DFT results

Formula	Symmetry	Theory	Mean atomic volume [A^3/atom]	observed
K<sub>2</sub>Pb<sub>2</sub>TeSe<sub>2</sub>	I2<sub>1</sub>2<sub>1</sub>2<sub>1</sub>	r²SCAN+rVV10	33.3	-
germanium(II) iodide	R-3m	r²SCAN+D4	36.5	GeI2 (P-6m2): volume 32.94 Å³/atom (diffraction)